Simulation summary

Formula, Space group, System, Method, Remark, V/N [A^3/atom], experiment
BaMnSb2 (barium manganese antimonide), I4/mmm, -, DFT (PBEsol), not the ground state, 29, volume = 31.22 Å³/atom (diffraction)
BaSr2Nb3O9, P4/mmm, -2.25% biaxial strain in the (001) plane, DFT (PBEsol), -, 13, -